First-principles data

crystal; symmetry; system; functional; remark; result; expt.
ordered Zr3Co2Ge0.5Si2.5; Cm, No. 8; vanadium substituting for Zr (site 5 of 6), with 16.7% vanadium; DFT-PBEsol; -; "lattice constant a 9.867 Å; lattice constant b 3.824 Å; lattice constant c 12.59 Å; mean distance from the doped site to its 15 nearest neighbours 2.972 Å; change in volume per atom -3.084 %"; -
BiTeI; P3m1; sheet, 3 layers; PET-OMat-S+D3(BJ) (machine-learned potential); -; cleavage energy 0.29 J/m²; -
ordered W0.5Mo0.5S1.5Se0.5; Cm, No. 8; 2D sheet, N = 2 layers; HSE06@PBE; doubtful; ionization potential 5.81 eV; -
Zn3Cd3S5Se; P3m1, No. 156; Br substituting for S (BrS) (site 3 of 5), 1 of 15 replaced; DFT-PBE; -; "calculated widest gap near the Fermi level 0.946 eV; calculated gap between filled and empty levels 0.000 eV"; -
CaIn2; P63/mmc; (11-20) surface, 9.7 Å film; DFT (LDA); doubtful: it includes the strain energy of another functional's geometry; surface energy 1.06 J/m²; -
elpasolite Cs2KScCl6; Fm-3m; neutral K-on-Cs antisite, 30-atom cell, from the pure elements; PET-OMAD-S+D3(BJ) (machine-learned potential); -; defect formation energy 0.61 eV; -
(11-20) ZrSiC2 surface; P3m1, No. 156; thickness t = 8.3 Å; PET-OMAD-S (machine-learned potential); -; surface energy 1.17 J/m²; -
ZrGeTe4; Cmc21, No. 36; -; HSE06@PBE; -; calculated smallest direct gap 0.984 eV; -
CdCl2; R-3m, No. 166; 2D sheet, N = 4 layers; HSE06@PBE; -; ionization potential 8.92 eV; -
HfCeN2; -; (110) surface slab, ~7 Å thick ({100} of the parent cubic lattice), outermost Ce replaced by Lu; DFT-PBE; -; density of states within about 0.2 eV of the Fermi level 0.446 states/eV per atom; -
L12 Pt3Zn; Pm-3m; (111) surface, 4.5 Å film; DFT (LDA); -; work function 5.61 eV; -
(100) GaIn2As3 surface; I-4m2, No. 119; thickness t = 6.3 Å; MACE-MPA-0+D3(BJ) (machine-learned potential); -; surface energy 0.71 J/m²; -
InMnPCl; R3m; sheet, 1 layer; rev-vdW-DF2; -; cleavage energy 0.39 J/m²; -
(100) MoGeSi surface; Pnma, No. 62; thickness t = 12.4 Å; DFT-PBEsol; -; work function 4.98 eV; -
PdPtSi2; Pmc21, No. 26; As substituting for Si (AsSi) (next to 4 Pd, 2 Pt and 2 Si), 1 of 16 replaced; DFT (LDA); -; density of states within about 0.4 eV of the Fermi level 0.272 states/eV per atom; -
2H-WSe2; -; neutral vacancy on the Se sublattice (VSe), 24-site supercell; rev-vdW-DF2; -; "mean outward shift of the defect site's first shell of neighbours -0.081 Å; largest shift of a host atom 0.100 Å"; -
Ti5Ge3; P63/mcm, No. 193; Zr substituting for Ti (ZrTi) (15-fold site), 1 of 20 replaced; DFT-PBEsol; -; density of states within about 0.4 eV of the Fermi level 0.721 states/eV per atom; -
ordered Ga1.5Al0.5S3; Cm, No. 8; -; DFT-PBE; -; "calculated widest gap near the Fermi level 1.152 eV; calculated gap between filled and empty levels 1.152 eV"; -
ZrHfCN; R3m, No. 160; Pb substituting for Hf (PbHf), 1 of 7 replaced; DFT-PBE; -; density of states within about 0.4 eV of the Fermi level 0.247 states/eV per atom; -
CdTiCl6; -; sheet; DFT-PBE; -; calculated band gap 2.03 eV; -
ZrSeTe; R3m; sheet, 1 layer; PBE+D3(BJ); doubtful; ionization potential 5.45 eV; -
MoCrCN; P-6m2, No. 187; -; DFT (r2SCAN); -; volume 9.1 Å³ per atom; -
BiSbSe2Te; -; S substituting for Se (SSe) (next to 1 Bi and 2 Sb) in a sheet, 1 of 8 replaced; PBE+D3(BJ); doubtful; ionization potential 5.61 eV; -
YSc3AlGaN6; C2; -; DFT-PBE; -; "hole mass (harmonic mean over directions) 0.488 m_e; energy of mixing from YSc4GaN6 and YAl4GaN6 in the C2 structure 29.08 meV/atom"; -
GaAlO3; R3c; (11-20) surface, 9.8 Å film; PBE+D3(BJ); doubtful: it includes the strain energy of another functional's geometry; surface energy 2.08 J/m²; -
Zr2Ag; -; (001) film, about 12 Å thick, with Ti for the outermost Zr; optB86b-vdW; doubtful; "density of states within about 0.2 eV of the Fermi level 0.821 states/eV per atom; spin polarisation near the Fermi level 27.52 %"; -
NbTiO4; I-4m2, No. 119; -; DFT-PBEsol; -; net moment 0.09 μB per atom; -
Sn3CGe2; P3m1; (11-20) surface, 4.1 Å film; DFT-PBEsol; -; "mean distance to the nearest neighbour 2.354 Å; distance between the film's outermost nuclei 3.192 Å; shortest distance between two atoms 2.075 Å"; -
CaBe2CS; P3m1; (11-20) surface, 5.1 Å film; DFT-PBE; -; surface energy 0.72 J/m²; -
Hg2SSe; P3m1; neutral S interstitial, 36-atom cell, from the pure elements; DFT-PBE; -; defect formation energy 1.01 eV; -
zinc-blende GaN; F-43m; -; Stillinger-Weber (force field); -; volume 11.5 Å³ per atom; GaN (P63mc): volume 11.52 Å³/atom (diffraction)
ordered Ge0.5Si0.5O2; P21, No. 4; -; DFT-PBE; -; volume 15.4 Å³ per atom; -